First-principles data

- ErSF (P4/nmm): DD-r2SCANH (remark: 4f levels left out) calculated energy band gap 2.83 eV
- Zn31SnO16S16 (C2): r2SCANh cell volume per atom 15.4 Å^3/atom
- Sm3GaS6 (Pnnm): r²SCAN incompressibility 85 GPa
- ordered Sc4.5Al1.5N (P-3m1): r²SCAN D_calc 3.29 g/cc, energy relative to the most stable decomposition products 35 meV per atom, E_coh 4.95 eV/atom, N(EF) 0.76 per eV per atom
- SrAg2BiSb (P4/nmm): r2SCAN+rVV10 net magnetic moment μ 0.00 μ_B/atom
- Sc3CrO6 (R-3): r²SCAN (remark: the magnetic order is undecided) net magnetic moment μ 0.00 μ_B/atom
- alpha-Cu3V2O8: r2SCAN+U incompressibility 65 GPa; vs measured: bulk modulus = 52 GPa (high-pressure synchrotron X-ray diffraction)
- CaInBr3 (Cmcm): the study of doping limits (r2SCAN+rVV10, against HSE06's band edges) EC − EF at the n-type doping limit 1.75 eV
- pyrite-type OsTe2: r²SCAN formation energy -0.13 eV/atom
- Cs2MgCl4 (I4/mmm): r²SCAN cell volume per atom 31.6 Å^3/atom; vs measured: Cs2MgCl4 (Pnma): volume = 34.72 Å³/atom (diffraction)
- skippenite (Bi2TeSe2) (R-3m): optB86b-vdW net magnetic moment μ 0.00 μ_B/atom
- Ti2FePd9 (P4/mmm): r²SCAN cell volume per atom 14.7 Å^3/atom
- CePt2Be2N (I4/mmm): GGA-PBEsol calculated energy band gap 0.00 eV
- LiNi2P2 (I4/mmm): r²SCAN formation energy -0.65 eV/atom
- chalcopyrite LiAlTe2: the study of doping limits (r2SCAN, against HSE06's band edges) EC − EF at the n-type doping limit 0.87 eV, p-type Fermi-level pinning energy above the valence-band maximum 0.29 eV, lower of the n-type and p-type doping limits 0.29 eV
- ZnFeTi(PO4)3 (R3c): r2SCAN+U shear elastic modulus 57 GPa, Young's modulus (Y) 152 GPa
- TaIrSi (Pnma): r²SCAN incompressibility 279 GPa
- Ti5Pt (Cmmm): r²SCAN shear elastic modulus 46 GPa, Young's modulus (Y) 124 GPa
- Ni3Pd2 (R-3m): r²SCAN (remark: the magnetic order is undecided) largest local moment 1.02 μB, saturation magnetic polarisation Js 0.00 T, abs(P(EF)) 0.00 %, energetic preference for ferromagnetism over the lowest-lying alternative ordering -2 meV per magnetic atom
- fcc In, (110) facet: r2SCAN+rVV10 work function Φ 4.00 eV; vs measured: In (I4/mmm): work function = 4 eV
- RbCa2Ta3O10 (P4/mmm): HSE formation energy -2.97 eV/atom
- SrCa2Mg (P4mm): r²SCAN incompressibility 19 GPa
- CrTe5 (P2/m): r²SCAN (remark: the magnetic order is undecided) largest local moment 3.06 μB, saturation magnetic polarisation Js 0.00 T, abs(P(EF)) 0.00 %, energetic preference for ferromagnetism over the lowest-lying alternative ordering -1 meV per magnetic atom
- Sc32NiSb31 (Im-3m): r²SCAN formation energy -0.66 eV/atom